First-principles data

| compound | symmetry | system | observed | method | remark | theoretical energy band gap [eV] |
|---|---|---|---|---|---|---|
| rhombohedral MoSeTe | R3m | -1.2% biaxial strain in the (0001) plane | - | HSE06@PBE | - | 0.99 |
| monoclinic Se7TeW4 | Cm | +1.2% biaxial strain in the (100) plane | - | TASK | - | 1.08 |
| GeZrO4 | Cmmm | +1% uniaxial strain along [010] | - | GW (G0W0 from LDA) | - | 3.12 |
| hexagonal AlGaIn2O6 | P-6m2 | -1.5% uniaxial strain along [11-20] | - | HSE06+D3(BJ)-ATM | - | 3.79 |
| SnSi2 | C2/m | +2% uniaxial strain along [001] | - | SCAN | - | 0.00 |
| cinnabar-type CdTe | - | on the lattice of HgTe | unstrained CdTe (sphalerite, F-43m): band gap 1.5 eV (at Γ) | HSE06@PBE | - | 0.92 |
| antiperovskite Ca3NSb | - | +1% uniaxial strain along [110] | - | PW91 | - | 0.43 |
| monoclinic NiSi4Zr | P2/c | - | - | PBEsol | - | 0.00 |
| Sr2HfSnO6 | Fm-3m | at 4 GPa | - | PBE0@PBE | - | 6.49 |
| InBN2 | R3m | at 2 GPa | - | HSE06@PBE | - | 1.83 |
| 4H-CSi | - | - | band gap 3.3 eV (4H, approximate) | HSE06 | - | 3.19 |
| trigonal In2S6Zn3 | P3m1 | - | optical gap 2.74 eV (extrapolated as for an indirect gap, at room temperature, by diffuse reflectance, on a powder) | LDA | - | 0.37 |
| trigonal BiCsO8Re2 | P-3m1 | +1.5% biaxial strain in the (0001) plane | - | LDA | - | 0.00 |
| BaSrHfTiO6 | Pmmm | -2% biaxial strain in the (100) plane | - | HSE03 | - | 3.76 |
| O1-NiO2 | - | -0.5% biaxial strain in the (0001) plane | - | GW (G0W0 from PBE) | - | 1.55 |
| monoclinic AlN4Sc3 | P21/m | -3.6% biaxial strain in the (001) plane | - | PBEsol | - | 0.00 |
| Sr2TiSnO6 | P4/mmm | - | - | HSE06 | - | 4.47 |
| monoclinic C7Si5 | Cm | +1% biaxial strain in the (010) plane | - | GFN1-xTB (tight binding) | - | 0.00 |
| ZrGeTe4 | Cmc21 | +1.5% shear strain between [100] and [001] | unstrained ZrGeTe4 (Cmc21): band gap 0.5 eV (photoresponse onset) | HSE06@PBE | - | 0.71 |
| tetragonal CaO3Ta | I4/mcm | - | - | LDA | - | 0.00 |
| Bi2S3 | - | sheet, +3% uniaxial strain along a shortest lattice vector | - | HSE06@PBE | - | 1.53 |
| rhombohedral Al2CdGeO6 | R3 | +1.5% shear strain between [1-100] and [11-20] | - | HSE06@PBE | - | 4.18 |
| orthorhombic Hf2N2O | Cmc21 | - | - | HSE06 | - | 4.52 |
| orthorhombic O4SiTi | Cmmm | -0.8% biaxial strain in the (010) plane | - | HSE06 | - | 2.59 |
| Zr3Si3N8 | C2 | - | - | r2SCAN | - | 1.95 |
| monoclinic Ag5CuGe2 | Pm | - | - | LAK | - | 0.00 |
| Ga5P2As2Sb | I-4m2 | - | - | PBE | - | 0.50 |
| tetragonal PSn | - | - | - | PBE+D3 | - | 0.00 |
| hexagonal P6Ta5 | P63/mcm | +2.25% biaxial strain in the (10-10) plane | - | PBEsol | - | 0.00 |
| orthorhombic As2Ga2In3P3 | Imm2 | - | - | r2SCAN | - | 0.57 |
| alpha-BLiO2 | - | -1.5% biaxial strain in the (001) plane | unstrained BLiO2 (P21/c): optical gap 7.56 eV (vacuum-UV transmission cutoff) | LDA | - | 5.36 |
| cubic Cs2F6FeTl | Fm-3m | +2.25% shear strain between [110] and [001] | - | LDA | doubtful: the gap is so narrow that the bands may be crossed or inverted | 0.09 |